Calculated properties

* hexagonal Rb₂Ba₂SbP (space group No. 187), element: Ba: r2SCAN, harmonic min. optical phonon freq. at Γ (DFT-r2SCAN, neg. if imag.) -24 cm⁻¹, max. phonon frequency at q = 0 (r2SCAN, without NAC) 130 cm⁻¹, r2SCAN frequency of the softest cell-doubling mode (imaginary shown as negative) -31 cm⁻¹, largest imaginary phonon frequency (r2SCAN, given as negative, 0 if none) -31 cm⁻¹, highest r2SCAN phonon frequency 182 cm⁻¹
* CoSn3F3 (space group Im-3), element: Sn: r2SCAN+rVV10, harmonic min. optical phonon freq. at Γ (DFT-r2SCAN, neg. if imag.) 58 cm⁻¹, max. phonon frequency at q = 0 (r2SCAN, without NAC) 344 cm⁻¹, r2SCAN frequency of the softest cell-doubling mode (imaginary shown as negative) 52 cm⁻¹, largest imaginary phonon frequency (r2SCAN, given as negative, 0 if none) 0 cm⁻¹, highest r2SCAN phonon frequency 347 cm⁻¹, phonon DOS centroid (r2SCAN) 176 cm⁻¹
* orthorhombic CsVO₃ (space group No. 57): r2SCAN, harmonic min. optical phonon freq. at Γ (DFT-r2SCAN, neg. if imag.) 35 cm⁻¹, max. phonon frequency at q = 0 (r2SCAN, without NAC) 986 cm⁻¹, r2SCAN frequency of the softest cell-doubling mode (imaginary shown as negative) 22 cm⁻¹, largest imaginary phonon frequency (r2SCAN, given as negative, 0 if none) 0 cm⁻¹, phonon DOS centroid (r2SCAN) 338 cm⁻¹, r2SCAN ratio of the top to the bottom of the first phonon gap (1 if gapless) 1.24
* h-MgO (space group No. 194): r2SCAN, harmonic min. optical phonon freq. at Γ (DFT-r2SCAN, neg. if imag.) 300 cm⁻¹, max. phonon frequency at q = 0 (r2SCAN, without NAC) 553 cm⁻¹, r2SCAN frequency of the softest cell-doubling mode (imaginary shown as negative) 113 cm⁻¹, largest imaginary phonon frequency (r2SCAN, given as negative, 0 if none) 0 cm⁻¹, highest r2SCAN phonon frequency 718 cm⁻¹, phonon DOS centroid (r2SCAN) 407 cm⁻¹ [observed: MgO (rocksalt, Fm-3m): highest zone-centre phonon 396.5 cm⁻¹ (single crystal, 295 K, infrared reflectance)]
* cubic AgI (space group No. 216), element: Ag: r2SCAN+rVV10, harmonic min. optical phonon freq. at Γ (DFT-r2SCAN, neg. if imag.) 104 cm⁻¹, max. phonon frequency at q = 0 (r2SCAN, without NAC) 104 cm⁻¹, r2SCAN frequency of the softest cell-doubling mode (imaginary shown as negative) 13 cm⁻¹, largest imaginary phonon frequency (r2SCAN, given as negative, 0 if none) 0 cm⁻¹, highest r2SCAN phonon frequency 125 cm⁻¹, phonon DOS centroid (r2SCAN) 77 cm⁻¹ [observed: AgI (P63mc): highest zone-centre phonon 112 cm⁻¹ (nanostructure, Raman scattering)]
* tetragonal CuNi₃O₄ (space group No. 140): r2SCAN, harmonic min. optical phonon freq. at Γ (DFT-r2SCAN, neg. if imag.) 157 cm⁻¹, max. phonon frequency at q = 0 (r2SCAN, without NAC) 541 cm⁻¹, r2SCAN frequency of the softest cell-doubling mode (imaginary shown as negative) 114 cm⁻¹, largest imaginary phonon frequency (r2SCAN, given as negative, 0 if none) 0 cm⁻¹, highest r2SCAN phonon frequency 547 cm⁻¹, phonon DOS centroid (r2SCAN) 307 cm⁻¹
* tetragonal Ti₃NbN₄ (space group No. 139): r2SCAN, harmonic min. optical phonon freq. at Γ (DFT-r2SCAN, neg. if imag.) 175 cm⁻¹, max. phonon frequency at q = 0 (r2SCAN, without NAC) 578 cm⁻¹, r2SCAN frequency of the softest cell-doubling mode (imaginary shown as negative) 138 cm⁻¹, largest imaginary phonon frequency (r2SCAN, given as negative, 0 if none) 0 cm⁻¹, highest r2SCAN phonon frequency 641 cm⁻¹, phonon DOS centroid (r2SCAN) 367 cm⁻¹
* rhombohedral GaCr₁₂N₆ (space group No. 148): r2SCAN, harmonic min. optical phonon freq. at Γ (DFT-r2SCAN, neg. if imag.) 112 cm⁻¹, max. phonon frequency at q = 0 (r2SCAN, without NAC) 694 cm⁻¹, r2SCAN frequency of the softest cell-doubling mode (imaginary shown as negative) 68 cm⁻¹, largest imaginary phonon frequency (r2SCAN, given as negative, 0 if none) 0 cm⁻¹, highest r2SCAN phonon frequency 698 cm⁻¹, phonon DOS centroid (r2SCAN) 338 cm⁻¹
* hexagonal TlOs₃O₉ (space group No. 191): r2SCAN+rVV10, harmonic min. optical phonon freq. at Γ (DFT-r2SCAN, neg. if imag.) -33 cm⁻¹, max. phonon frequency at q = 0 (r2SCAN, without NAC) 771 cm⁻¹, r2SCAN frequency of the softest cell-doubling mode (imaginary shown as negative) -90 cm⁻¹, largest imaginary phonon frequency (r2SCAN, given as negative, 0 if none) -90 cm⁻¹, highest r2SCAN phonon frequency 863 cm⁻¹
* trigonal In₂Ta₄MoSe₁₀ (space group No. 164): r2SCAN+rVV10, harmonic min. optical phonon freq. at Γ (DFT-r2SCAN, neg. if imag.) -18 cm⁻¹, max. phonon frequency at q = 0 (r2SCAN, without NAC) 280 cm⁻¹, r2SCAN frequency of the softest cell-doubling mode (imaginary shown as negative) -287 cm⁻¹, largest imaginary phonon frequency from dispersion-corrected r2SCAN (given as negative, 0 if none) -287 cm⁻¹, highest r2SCAN phonon frequency 280 cm⁻¹